Simulation summary

Within PBE, CaMgIn in P-62m, hexagonal is found to have a formation energy of -0.3 eV atom⁻¹.
YCuS2 in P212121, orthorhombic was studied in r²SCAN, where its formation energy equals -1.6 eV atom⁻¹.
Within HSEsol, TlAlI4 in Pmn21, orthorhombic is found to have a computed band gap of 3.8 eV.
Within r²SCAN+rVV10, TlAgHgO2 in C2/c, monoclinic is found to have a magnetic moment per atom of 0.0 μ_B/atom.
Within r²SCAN+U, NaW2O6 in Immm is found to have a formation energy of -2.2 eV atom⁻¹.
Within r²SCAN+rVV10, Rb2PdCl4 in I4/mmm is found to have a crystallographic density D_x of 3.58 g cm⁻³, an energy above the lowest-energy combination of other phases of 21 meV atom⁻¹, an atomisation energy per atom of 3.27 eV atom⁻¹ and a total DOS at the Fermi energy of 0.19 per eV per atom.
LuAsS in Pnma, orthorhombic was studied in r²SCAN, where its bulk elastic modulus equals 92 GPa.
ThPtGa in P-62m, hexagonal was studied in r²SCAN, where its magnetic moment per atom equals 0.0 μ_B/atom.
Within r²SCAN, MgCdSe2 in Pna21 is found to have a magnetic moment per atom of 0.0 μ_B/atom.
Within r²SCAN+D4 with independent particles and HSE06's gap, at long wavelengths, 2H-tungsten disulfide (gap: HSE06, wavelength: 589, thickness: 500) is found to have a static refractive index in the independent-particle approximation of 3.28 and an independent-particle birefringence Δn in the long-wavelength limit of 0.719. When it is measured, the refractive index is 2.44 (layered, uniaxial, at 1550 nm, along c, spectroscopic ellipsometry) and the size of the birefringence is 1.31 (roughly, optically negative, for light of 1,550 nm, by spectroscopic ellipsometry, on exfoliated multilayer flakes).
MnP-type platinum silicide was studied in PBE, where its mean atomic volume equals 15 Å³/atom. As measured, PtSi (Pnma) has a volume of 14.79 Å³/atom (diffraction).
BaPdCl6 in C2/c, monoclinic was studied in r²SCAN+rVV10, where its mean atomic volume equals 27 Å³/atom.
HfGe2O6 in P-31m was studied in PBE, where its mean atomic volume equals 11 Å³/atom.
Within r²SCAN, NaV2O4 in I41/amd, tetragonal is found to have a maximum local magnetic moment of 1.19 μB, a magnetization of 0.45 T, an abs(P(E_F)) of 100 % and a magnetic energy difference ΔE = E_other − E_FM (lowest-energy other order) of 5 meV per magnetic atom.
CrThTe3 in Pnma, orthorhombic was studied in r²SCAN, where its maximum local magnetic moment equals 3.65 μB, its magnetization equals 0.32 T and its magnetic energy difference ΔE = E_other − E_FM (lowest-energy other order) equals 14 meV per magnetic atom.
Within PBE, potassium hexafluorovanadate(V) (KVF6) in Fm-3m, cubic is found to have a formation energy of -2.9 eV atom⁻¹.